| Compound | Space group | System | experiment | Functional | Remark | Result |
|---|---|---|---|---|---|---|
| rhombohedral Cd7Se6Te | No. 160 | - | - | HSE06 | - | calculated smallest direct gap 0.816 eV; mh* (harmonic average over directions) 0.341 m_e |
| trigonal CdZn3S3Te | No. 156 | - | - | Stillinger-Weber (force field) | - | cell volume per atom 23 Å^3/atom |
| monoclinic potassium germyl (KGeH3) | No. 11 | - | - | GGA-PBEsol | - | mh* (harmonic average over directions) 1.433 m_e; VRH shear modulus G 8.33 GPa; E_Hill 20.71 GPa; ν_VRH 0.243; longitudinal wave speed cL in a polycrystal 3.205 km s⁻¹; shear sound speed (polycrystalline) 1.868 km s⁻¹ |
| Cu2ZnSnSe3Te | Cm | -2.4% biaxial strain in the (001) plane | - | r²SCAN | - | DOS within ~0.2 eV of EF 0.036 states/eV per atom; strain energy Es 6.591 meV/atom; ⟨σ∥⟩ (tension positive) -1.842 GPa |
| rhombohedral BaMgCu2 | No. 160 | - | - | GGA-PBEsol | - | product of resistivity and electron mean free path, averaged over directions 16.76 10⁻¹⁶ Ω m²; (ρλ)_ab 14.41 10⁻¹⁶ Ω m²; ρ0 × λ (∥ c) 24.91 10⁻¹⁶ Ω m²; ν_VRH 0.313; longitudinal wave speed cL in a polycrystal 3.374 km s⁻¹; shear sound speed (polycrystalline) 1.759 km s⁻¹ |
| monoclinic In4NSb2As | No. 6 | - | - | LDA | - | DOS within ~0.4 eV of EF 0.150 states/eV per atom |
| trigonal K2GaO2F | No. 164 | - | - | r²SCAN | - | me* 0.42 m_e |
| monoclinic La3YLu2Se3S3 | No. 8 | - | - | GGA-PBEsol | - | incompressibility 88 GPa |
| tetragonal MgTiZr2C | No. 123 | - | - | r²SCAN | - | DOS within ~0.2 eV of EF 0.568 states/eV per atom; unscreened plasma energy averaged over polarisation directions 3.516 eV; intraband plasma frequency ωp (E ∥ ab) 3.520 eV; free-carrier plasma energy in the c direction 3.509 eV; product of resistivity and electron mean free path, averaged over directions 16.09 10⁻¹⁶ Ω m²; (ρλ)_ab 16.79 10⁻¹⁶ Ω m² |
| monoclinic CdGeAsSb | No. 9 | - | - | HSE06 | - | calculated smallest direct gap 0.303 eV |
| orthorhombic MoNbPd4 | No. 47 | - | - | r²SCAN | - | DOS within ~0.2 eV of EF 0.603 states/eV per atom; unscreened plasma energy averaged over polarisation directions 5.591 eV; product of resistivity and electron mean free path, averaged over directions 8.934 10⁻¹⁶ Ω m² |
| monoclinic ScCuO2 | No. 12 | - | ScCuO2 (P63/mmc): volume 12.79 Å³/atom (300 K, diffraction) | r²SCAN | - | cell volume per atom 13 Å^3/atom |
| tetragonal Ti2Pt3 | No. 139 | - | - | GGA-PBEsol | - | DOS within ~0.2 eV of EF 0.917 states/eV per atom; VRH shear modulus G 88.50 GPa; E_Hill 235.0 GPa; second-order elastic constant C11 351.9 GPa; second-order elastic constant C12 138.4 GPa; second-order elastic constant C13 175.4 GPa |
| tetragonal AgCd2InSe4 | No. 121 | - | - | B3PW91 | - | calculated band gap 1.4 eV |
| monoclinic Al3Se2S2 | No. 12 | - | - | HSE06 | - | incompressibility 66 GPa |
| monoclinic SrMgO4 | No. 5 | - | - | vdW-DF2 | - | calculated band gap 2.5 eV |
| HgSiTe | Pmn21 | - | - | r²SCAN | - | cell volume per atom 28 Å^3/atom |
| tetragonal sodium oxide (Na2O) | No. 136 | - | Na2O (Fm-3m): density 2.36 g/cm³ | GGA-PBEsol | - | mass density 2.074 g cm⁻³; mean distance to the closest neighbouring atom 2.284 Å; a-axis lattice constant 5.224 Å; cell parameter along the c axis 3.636 Å; Na-site bond length averaged over the 3 nearest neighbours 2.295 Å |
| tetragonal Mg2PtCu | No. 123 | - | - | r²SCAN | doubtful | DOS within ~0.2 eV of EF 0.294 states/eV per atom; avg. Fermi velocity vF 9.288 10⁵ m/s |
| PtHgF6 | R-3 | - | - | HSE06 | - | calculated smallest direct gap 3.856 eV |
| monoclinic Au2HgSnSeTe3 | No. 8 | - | - | HSE06 | - | cell volume per atom 32 Å^3/atom |
| tetragonal magnesium boron nitride (Mg3BN3) | No. 123 | - | - | PET-OMat-S (machine-learned potential) | - | ΔEf -0.9 eV/atom |
| cubic SnPb3Te4 | No. 221 | - | - | rVV10+SOC | - | calculated band gap 0.0 eV |
| tetragonal ordered K1.5Na0.5S | No. 115 | - | - | r²SCAN | - | cell volume per atom 31 Å^3/atom |
| orthorhombic Ca3SeC3 | No. 65 | +1% uniaxial strain along [010] | - | PBEsol+D4 | - | minimum optical phonon frequency ω_min at the Γ point (imaginary modes negative) 46.28 cm^-1 |
| LaZrBi | P4/nmm | - | - | MACE-MPA-0 (machine-learned potential) | without LO-TO splitting | maximum zone-center phonon frequency (no LO-TO splitting) 145 cm^-1 |
| Sr2CoO3 | Immm | on the lattice of Ca2CoO3 | - | BEEF-vdW | - | DOS within ~0.2 eV of EF 0.485 states/eV per atom; spin polarisation near the Fermi level -85.99 %; largest atomic spin magnetic moment 0.929 μB |
| rhombohedral Si5C3 | No. 160 | +2% uniaxial strain along [0001] | - | Tersoff (force field) | - | minimum optical phonon frequency ω_min at the Γ point (imaginary modes negative) 128.4 cm^-1 |
| orthorhombic Sc5AlN6 | No. 65 | - | - | GGA-PBEsol | - | cell volume per atom 11 Å^3/atom |
| hexagonal RbLiTe | No. 187 | - | - | WC | - | calculated smallest direct gap 1.835 eV |
| monoclinic Sr5SeS3Te | No. 8 | - | - | rev-vdW-DF2 | doubtful: it includes the strain energy of another functional's geometry | ΔEf -2.1 eV/atom |
| trigonal TaNb3C2P2 | No. 156 | - | - | GGA-PBEsol | - | DOS within ~0.2 eV of EF 0.323 states/eV per atom |